Computed values

Formula	Symmetry	System	Method	Remark	E_vac − E_VBM [eV]	experiment
ordered In0.5Ga0.5Se0.5Te0.5	P3m1	ultrathin sheet, layer count 3	r2SCAN	doubtful	5.58	-
O3-NaScO2 (11-20)	-	film thickness 9.4 Å	LDA	-	4.89	-
vacancy-ordered double perovskite potassium hexabromoplatinate(IV)	Fm-3m	(111) surface plane, film thickness 18.3 Å	r²SCAN+rVV10	-	6.58	-
vacancy-ordered double perovskite cesium hexachloroplumbate(IV)	-	(111) surface plane, film thickness 12.5 Å	PBE	-	6.96	-
α-quartz silica (0001)	P3_221	film thickness 5.5 Å	HSE06@PBE	-	9.64	SiO2 (amorphous): ionisation energy 9.4 eV
Al2 Ga1 P3 (11-20)	P3m1	film thickness 5.8 Å	MS2	-	5.79	-
Al1 Ga2 N3 (010)	Immm	film thickness 6.2 Å	PBEsol	-	4.59	-
antimony telluride	R-3m	ultrathin sheet, 1 monolayer	RPBE+D3	-	4.81	-
2H-WSSe	-	ultrathin sheet, 1 monolayer	r2SCAN	doubtful	5.29	-
ordered GaP0.8As0.2 (100)	Imm2	film thickness 7.9 Å	PW91	-	5.35	-
BiSbTe3	C2/m	sheet, 2 layers	PBEsol+D3(BJ)	-	4.87	-
CdCl2-type manganese(II) chloride	-	ultrathin sheet, layer count 3	LDA	not the ground state	6.37	-
zinc-blende HfC	F-43m	(110) surface, 7.1 Å film	PBEsol	-	3.38	-
Al1 B1 N2 (100)	Pmn2_1	film thickness 4.2 Å	PBE	-	5.22	-
CuPt-ordered In0.5Al0.5P (11-20)	-	film thickness 4.0 Å	PBE	-	5.76	-
ordered Cd0.2Zn0.8S (100)	I-4m2	film thickness 5.9 Å	PBE	-	5.84	-
tungsten difluoride dioxide	Pmc2_1	ultrathin sheet, 1 monolayer	PBE	-	8.82	-
WSTe	-	sheet	r2SCAN	doubtful	5.84	-
lithium niobate (001)	C2/c	film thickness 19.6 Å	LDA	-	6.21	-
ordered Cd0.5Hg0.5Se (11-20)	P3m1	film thickness 6.6 Å	r²SCAN+D4	-	5.95	-
Bi1 Cl2 O2 Y1	-	ultrathin sheet	PBE	-	7.08	-
ordered Hf0.5Ti0.5NiSn (110)	Pmn2_1	film thickness 3.8 Å	WC	-	4.15	-
Ga1 In2 P2 Sb1 (11-20)	P3m1	film thickness 8.5 Å	WC	-	4.89	-
zinc-blende GaSb	F-43m	(110) surface, 13.0 Å film	HSE06	-	4.86	ionisation energy 4.91 eV ((110) face)
ordered Cd0.5Zn0.5Se0.5Te0.5 (11-20)	R3m	film thickness 4.3 Å	PBEsol	-	5.56	-
Ga1 N3 Sc2 (010)	Immm	film thickness 4.5 Å	PBE	-	3.98	-
ordered HfSe1.25S0.75	-	ultrathin sheet	HSE06	-	6.11	-
As2 Ga3 P1 (010)	Imm2	film thickness 11.8 Å	PBEsol	-	5.00	-
4H-tin disulfide	-	ultrathin sheet, layer count 3	PBE	doubtful	6.90	SnS2 (P-3m1): ionisation energy 6.44 eV (single crystal, 300 K, slight surface contamination, possible band bending, XPS)
rock-salt NaCl	Fm-3m	(001) surface, 5.6 Å film	PBE	-	6.83	NaCl (Fm-3m): ionisation energy 8.54 eV (photoelectric threshold)
ordered Sc0.5Al0.5N (11-20)	R3m	film thickness 9.8 Å	BLYP	-	3.97	-
ordered AlP0.5As0.5 (11-20)	P3m1	film thickness 6.0 Å	PBE+D2	-	5.55	-